Q: What does r2SCAN meta-GGA give for Sc4V23NiGe24 [C2]?
A: The volume per atom is 15 A^3/atom.

Q: What does r2SCAN+rVV10 give for Cs2LiGaP2 [Ibam]?
A: The volume per atom is 27 A^3/atom.

Task: estimate the r2SCAN meta-GGA result for Sc4O5 [I4/m].
Answer: volume per atom 12 A^3/atom

Q: What does r2SCAN meta-GGA give for RuBe8Sn3Si4P16 [I-4]?
A: The volume per atom is 18 A^3/atom.

Q: What does r2SCAN meta-GGA give for Zr15O29(TeO3) [P1]?
A: The volume per atom is 12 A^3/atom.

Q: What does r2SCAN meta-GGA give for Mg2PbN [P63/mmc]?
A: The volume per atom is 18 A^3/atom.

Task: estimate the r2SCAN+rVV10 result for AgIn2SbTe2 [Cm].
Answer: volume per atom 34 A^3/atom

Task: estimate the r2SCAN+U result for InWO4 [Cmmm].
Answer: volume per atom 12 A^3/atom

Q: What does r2SCAN meta-GGA give for K2Zn2O3 [P21/c]?
A: The volume per atom is 15 A^3/atom.

Task: estimate the r2SCAN meta-GGA result for Mn2Co3Si [Cmmm].
Answer: volume per atom 11 A^3/atom

Q: What does r2SCANh give for ordered Mg0.5Cd0.25Zn0.25Se0.0625S0.9375 [Cm]?
A: The volume per atom is 23 A^3/atom.

Task: estimate the r2SCAN meta-GGA result for Sc2Rh [I4/mmm].
Answer: volume per atom 19 A^3/atom

Task: estimate the r2SCAN+U result for Ca8La8Co7Nb8VO48 [P1].
Answer: volume per atom 12 A^3/atom

Q: What does GGA-PBEsol give for ordered ScGa0.5Al0.5 [Fm-3m]?
A: The volume per atom is 18 A^3/atom.

Q: What does HSE06+D3 give for wurtz-stannite Cu2CdSiS4?
A: The volume per atom is 19 A^3/atom.
As measured, Cu2CdSiS4 (Pmn21) has a volume of 19.24 Å³/atom (diffraction).

Task: estimate the r2SCAN meta-GGA result for KCuHf2Se5 [Cmcm].
Answer: volume per atom 26 A^3/atom

Task: estimate the r2SCAN meta-GGA result for TiTcGa [P-3m1].
Answer: volume per atom 15 A^3/atom

Task: estimate the r2SCAN+rVV10 result for RbHg(NO3)Br2 [P63/mmc].
Answer: volume per atom 22 A^3/atom

Q: What does r2SCAN meta-GGA give for BaIr2B2 [I4/mmm]?
A: The volume per atom is 18 A^3/atom.

Task: estimate the r2SCAN meta-GGA result for jeppeite (K2Ti6O13) [C2/m].
Answer: volume per atom 13 A^3/atom
Measurements on it find a volume of 12.73 Å³/atom (diffraction).

Task: estimate the rev-vdW-DF2 result for beta-As2Te3 [R-3m].
Answer: volume per atom 28 A^3/atom
Experimentally, As2Te3 (C2/m) has a volume of 28.47 Å³/atom (diffraction).

Q: What does r2SCAN meta-GGA give for Sr3MoO6 [R-3]?
A: The volume per atom is 16 A^3/atom.

Q: What does GGA-PBEsol give for Pd2Sb [Cmc21]?
A: The volume per atom is 17 A^3/atom.

Task: estimate the r2SCAN meta-GGA result for CuZr4S8 [F-43m].
Answer: volume per atom 22 A^3/atom